{"formula": "PdCrSb2", "case": "slab model of the (10-10) surface, about 7 Å thick, with P for the outermost Sb", "xc": "AM05", "work function [eV]": 4.8}
{"formula": "(0001) LiAg3 surface", "sg": "P63/mmc", "case": "11.7 Å film", "xc": "GGA-PBE", "work function [eV]": 4.1}
{"formula": "(10-11) hcp zirconium surface", "case": "4.9 Å film", "xc": "r²SCAN", "remark": "doubtful: the cells may differ in a second way, such as a distortion that only some of them made, so their differences needn't come from the stated change", "work function [eV]": 3.9, "measured": "Zr (P63/mmc): work function = 4.05 eV (photoelectric measurement)"}
{"formula": "ThPb", "case": "slab model of the (11-20) surface, about 9 Å thick", "xc": "GGA-PBEsol", "work function [eV]": 3.3}
{"formula": "NiSi (nickel monosilicide)", "sg": "Pmmn", "case": "(001) facet, 4.7 Å film", "xc": "r²SCAN", "work function [eV]": 4.6, "measured": "NiSi (Pnma): work function = 4.84 eV (approximate value)"}
{"formula": "TiRhCoAl", "sg": "P4mm", "case": "(110) surface, 8.5 Å film", "xc": "r²SCAN", "work function [eV]": 4.6}
{"formula": "(110) CoNi4Al5 surface", "sg": "P4/mmm", "case": "8.0 Å film", "xc": "GGA-PBEsol", "work function [eV]": 4.8}
{"formula": "Bi (bismuth)", "case": "slab model of the (0001) surface, about 8 Å thick", "xc": "rSCAN", "remark": "doubtful", "work function [eV]": 4.3}